Calculated properties

crystal	symmetry	system	method	result	experiment
LiSr2(SO4)2(OH)	No. 1	-	GGA-PBEsol	K_0 43 GPa	-
Mn3Pd6Pb	No. 123	-	r²SCAN	net magnetic moment μ 0.01 μB/atom	-
Y5Ru2O12	C2/m	-	r²SCAN	cell volume per atom 13.1 A^3/atom	-
TiV2AlB4	No. 194	-	GGA-PBEsol	calculated E_gap 0.00 eV	-
orthorhombic silver(I) sulfate	No. 70	-	HSE	calculated E_gap 3.01 eV	band gap 3.86 eV (orthorhombic, powder, 300 K, UV-vis-NIR diffuse reflectance)
Cu3O4	P4/mnc	-	r²SCAN+U	maximum local moment m_max 0.58 Bohr magnetons; saturation magnetisation μ_0M_s 0.00 T; E(lowest non-FM order) − E(FM) -30 meV per magnetic atom	-
Mg30HgZnSe31	No. 6	-	r²SCAN+rVV10	cell volume per atom 20.5 A^3/atom	-
chromium oxytrifluoride	No. 76	-	r²SCAN+U+rVV10	net magnetic moment μ 0.20 μB/atom	-
Zn4Ga3Al5O16	R32	-	HSE	net magnetic moment μ 0.00 μB/atom	-
KY3S5	No. 63	-	the study of doping limits (r²SCAN+rVV10, against HSE06's band edges)	Fermi-level limit for hole doping, measured upward from the top of the valence band 0.83 eV; n-type dopability limit below the conduction-band minimum (CBM) -1.02 eV	-
Nb4Al4Si2C9	P-3m1	-	GGA-PBEsol	density 5.12 g cm⁻³; energy relative to the most stable decomposition products 63 meV atom⁻¹; DOS at the Fermi level 0.16 per eV per atom	-
NaGdCd10O8S4	P1	-	r²SCAN	calculated E_gap 0.73 eV	-
LiZr4O4N2	No. 10	-	r²SCAN	K_0 105 GPa	-
Hf7O11N2	No. 1	-	HSE	calculated E_gap 5.03 eV	-
Nd2Ti3O9	Cm	(100) surface	r²SCAN	E_surf 1.25 J/m²	-
Ba7Sr6Hg(O2)14	No. 2	-	r²SCAN	energy relative to the most stable decomposition products 46 meV atom⁻¹	-
Lu2AgZn	No. 225	-	r²SCAN	net magnetic moment μ 0.00 μB/atom	-
ordered Mg0.5Cd0.5S	No. 115	-	r²SCAN	cell volume per atom 23.9 A^3/atom	-
Mg2Al2Se5	R-3m	-	r²SCAN+rVV10	net magnetic moment μ 0.00 μB/atom	-
CaYPd6	No. 225	-	r²SCAN	net magnetic moment μ 0.00 μB/atom	-
La3Sb2Te3	No. 193	face: (0 0 1)	GGA-PBEsol	area-averaged γ of the equilibrium crystal shape (ECS) 0.47 J/m²; Wulff area ratio A_{hkl}/A_total for the dominant form 61 %; flatness of the equilibrium crystal shape 1; elongation ratio of the Wulff shape 1.24; Wulff shape sphericity Ψ 0.89; formation energy ΔE_f for a 5 nm crystallite -1.159 eV atom⁻¹	-
Rh2SnAs	No. 4	-	r²SCAN+rVV10	net magnetic moment μ 0.00 μB/atom	-
antimony selenide bromide	No. 164	-	r²SCAN+D4	K_0 22 GPa	-
Pd2Pt4Au3	No. 12	-	r²SCAN	net magnetic moment μ 0.00 μB/atom	-